compound; symmetry; case; theory; remark; theoretical band-gap energy [eV]; experimental value
hexagonal TaV4WC6; P-6; -; GGA-PBE; -; 0.0; -
zinc-blende Si0.5Ge0.5; -; -; HSEsol; -; 1.1; Si0.5Ge0.5 (alloy, amorphous): optical gap 1.43 eV (film, hydrogenated a-Si,Ge:H, about 50 at.% Ge, magnetron sputtered, Tauc plot)
rhombohedral GeSb2Se4; R3m; -; DFT-LDA; -; 0.3; -
LaAl3; -; (0001) film, about 9 Å thick; r2SCAN+rVV10; -; 0.0; -
α-quartz beryllium fluoride; P3_121; (0001) surface plane, 7.0 Å film; GGA-PBE; -; 6.9; -
orthorhombic PtSn4; Ccce; (001) surface plane, 12.7 Å film; DFT-LDA; -; 0.0; bulk PtSn4 (orthorhombic PtSn4 type, Ccce): band gap 0 eV (metallic, no gap)
SnGeO4; Cmmm; (010) surface, 9.8 Å film; HSE06@PBE; -; 2.4; -
3R-MoS2; R3m; -; optB88-vdW; -; 0.8; -
tetradymite-type Sb2SeTe2; -; two-dimensional structure, 1 layer; HSEsol; -; 1.0; bulk Sb2SeTe2 (R-3m): band gap 0.34 eV (296 K, optical transmission)
NbC; P63/mmc; -; AM05; -; 0.0; NbC (Fm-3m): band gap 0 eV (a metal, no gap)
orthorhombic Mg2ZnO3; Immm; (010) surface plane, 6.4 Å film; PBE0@PBE; -; 4.7; -
Ta2NbC3; C2/m; -; optB88-vdW; -; 0.0; -
monoclinic W2MoSi4Ge2; C2; -; GGA-PBE; -; 0.0; -
monoclinic HfZrO2STe; P2_1; -; B3LYP; -; 3.0; -
BiAsS2I2; Pmc21; -; GLLB-SC; -; 2.5; -
PbMgSe2; R-3m; -; PBE0; -; 2.0; -
trigonal ordered In0.5Ga0.5P0.5As0.5; P3m1; -; HSE06 hybrid DFT; -; 0.5; -
tetragonal bismuth oxyselenide; I4/mmm; (101) surface plane, 11.1 Å film; GLLB-SC; -; 2.9; -
cubic ordered Sr0.5Ca0.5TiO3; Fm-3m; -; optB88-vdW; -; 1.9; -
InGaSe2; R3m; sheet, 3 layers; PBE0@PBE; -; 1.9; -
Ca3BN3; P4/mmm; -; GGA-PBE; -; 0.6; -
orthorhombic titanium dioxide; Pnma; (001) surface plane, 13.5 Å film; WC; -; 2.6; bulk TiO2 (anatase, I41/amd): band gap 3.2 eV (bulk)
monoclinic ordered Na0.5Li0.5NbBr6; Pc; -; HSE06@PBE; -; 2.8; -
triclinic ordered In0.25Ga0.75P0.5As0.5; P1; -; GGA-PBE; doubtful: the cell isn't fully relaxed; 0.4; -